Simulation summary

According to PBEsol, tetragonal NdPd2Si2 [I4/mmm] ((001) plane strained biaxially by +2.4%) has a theoretical band-gap energy of 0.00 eV.
At the PBE level, Sc2InGaO6 [P-3m1] (+1.5% uniaxial strain along [11-20]) shows a cell volume per atom of 12.6 Å³ per atom.
According to B3LYP, MgAl$_{2}$ZrO$_{6}$ [#155] has a theoretical band-gap energy of 5.67 eV.
According to PET-OMat-S (machine-learned potential), InAlAs$_{2}$ [#123] has a K$_{0}$ of 70 GPa.
According to PBEsol, SiGe$_{7}$ [#156] (-3% axial strain in the [0001] direction) has a lowest zone-center optical phonon frequency (negative if imaginary) of 45.73 cm-1.
According to PBE, Al$_{4}$AsSb$_{3}$ [#160] (+3% (0001) biaxial strain) (remark: doubtful: the gap is so narrow that the bands may be inverted) has an electron band mass of 0.09 mₑ.
According to SCAN, NiPdGe$_{2}$ [#11] (remark: doubtful: it includes the strain energy of another functional's geometry) has a ΔH$_{f}$ of -0.42 eV atom⁻¹.
At the SevenNet-0 (machine-learned potential) level, NbHfSr2O6 [P4/mmm, No. 123] shows a cell volume per atom of 14.0 Å³ per atom.
According to SevenNet-l3i5 (machine-learned potential), HfTiO$_{4}$ (hafnium titanate) [#88] has a ΔH$_{f}$ of -3.27 eV atom⁻¹. As measured, HfTiO4 (orthorhombic alpha-PbO2 type, disordered, Pbcn) has a formation enthalpy of -2034 kJ/mol (powder, 298 K, oxide-melt solution calorimetry with tabulated oxide enthalpies).
According to r²SCAN, CdZnSi$_{4}$O$_{10}$ [#38] has a theoretical lowest direct band-gap energy E$_{dir}$ of 3.983 eV.
According to MACE-MPA-0 (machine-learned potential), PtCu3 [C2/m] (-2.25% biaxial strain in the (100) plane) has a cell volume per atom of 12.7 Å³ per atom.
At the SevenNet-0 (machine-learned potential) level, PbC$_{2}$SiO$_{8}$ [#156] shows a lowest zone-center optical phonon frequency (negative if imaginary) of -752.4 cm-1.
According to PBEsol, InGa$_{2}$N$_{2}$Sb [#44] has a density of states N(E) averaged over approximately E$_{F}$ ± 0.2 eV of 0.178 states/eV per atom.
According to PET-OMat-S (machine-learned potential), In$_{3}$AlN$_{4}$ [#6] has a K$_{0}$ of 133 GPa.
According to WC, AlNb$_{3}$ [#225] has a theoretical band-gap energy of 0.00 eV. Experimentally, AlNb3 (phase not stated) has a band gap of 0 eV (a metal, no gap).
According to Stillinger-Weber (force field), a 2D sheet of MoSTe (strained +1% along both in-plane axes) has a ΔE vs. the undeformed cell of 1.961 meV per atom and an average in-plane stress (tensile positive) of 0.938 N/m.
According to revPBE+D3, InBPAs [#160] has a ΔH$_{f}$ of 0.24 eV atom⁻¹.
At the MACE-MPA-0 (machine-learned potential) level, HfZrO$_{4}$ (hafnium zirconate) [#7] (+0.8% axial strain in the [010] direction) shows a ΔE vs. the undeformed cell of 0.640 meV per atom and a σ$_{uniaxial}$ (tensile > 0) of 2.204 GPa.
At the PBEsol level, hexagonal molybdenum monophosphide (-1.5% biaxial (0001) strain at constant perpendicular cell length) shows a density of states N(E) averaged over approximately E$_{F}$ ± 0.2 eV of 0.355 states/eV per atom, an average Fermi velocity of 6.721 10⁵ m/s, a ΔE vs. the undeformed cell of 10.65 meV per atom and an average of the two in-plane principal stresses (tension taken as positive) of -8.069 GPa.
According to LDA, GeBi$_{2}$Sb$_{2}$Te$_{7}$ [#164] (remark: doubtful: it includes the strain energy of another functional's geometry) has a ΔH$_{f}$ of -0.14 eV atom⁻¹.
At the PBE level, Ta$_{4}$WC$_{5}$ [#166] (-1.5% (0001) biaxial strain) shows a unit cell dimension a of 3.107 Å, a unit-cell edge length c of 39.07 Å, a mass density of 14.76 g/cc, an average distance from each atom to its closest neighbor of 2.211 Å, a smallest first-neighbour distance of carbon of 2.195 Å and a maximum first-shell bond length around carbon of 2.226 Å.
According to LDA, ZrTaCN [#123] has a density of states N(E) averaged over approximately E$_{F}$ ± 0.2 eV of 0.332 states/eV per atom and an average Fermi velocity of 8.659 10⁵ m/s.
According to PBEsol, Ca$_{6}$As$_{2}$Cl$_{3}$Br$_{3}$ [#99] has a cell volume per atom of 27.6 Å³ per atom.
According to PBEsol, Ba2TiTaO6 [P4/mmm] (+2.4% biaxial strain in the (100) plane, other dimensions held) has an average distance from each atom to its closest neighbor of 2.189 Å, a smallest first-neighbour distance of oxygen of 2.019 Å and a maximum first-shell bond length around oxygen of 2.115 Å.
At the PBE+D4 level, SrAg$_{4}$AsSb [#160] (-1.6% axial strain in the [0001] direction) shows a density of states N(E) averaged over approximately E$_{F}$ ± 0.2 eV of 0.138 states/eV per atom, a ΔE vs. the undeformed cell of 1.189 meV per atom and a σ$_{uniaxial}$ (tensile > 0) of -1.165 GPa.
At the revPBE level, SrCaTi2O6 [Amm2] shows a ΔH$_{f}$ of -3.10 eV atom⁻¹.
According to MACE-MPA-0 (machine-learned potential), RhCuAl [Fmmm] has a ΔH$_{f}$ of -0.21 eV atom⁻¹.
According to HSE06@PBE, AlGa$_{3}$O$_{6}$ [#8] has a theoretical lowest direct band-gap energy E$_{dir}$ of 4.199 eV. When Al0.5Ga1.5O3 (alloy, monoclinic beta, C2/m) is measured, the band gap is 5.15 eV (film, XPS energy loss onset).
According to AM05, Rh3PtNi2Al6 [P4mm] has a cell volume per atom of 12.9 Å³ per atom.
At the PBE level, CoPtNi2Al4 [I4/mmm] (-1% biaxial strain in the (001) plane) shows a density of states N(E) averaged over approximately E$_{F}$ ± 0.2 eV of 0.512 states/eV per atom, a spin polarization near the Fermi level of -23.50 %, a maximum local spin moment of 0.841 Bohr magnetons, a ΔE vs. the undeformed cell of 1.403 meV per atom and an average of the two in-plane principal stresses (tension taken as positive) of -1.458 GPa.
According to PBE, Ag4SbAs [P4mm] (+3% uniaxial strain along [100]) has a cell volume per atom of 20.6 Å³ per atom.
According to PBE, CsRbTeI$_{6}$ [#216] (+4.5% axial strain in the [001] direction) has a cell volume per atom of 49.0 Å³ per atom.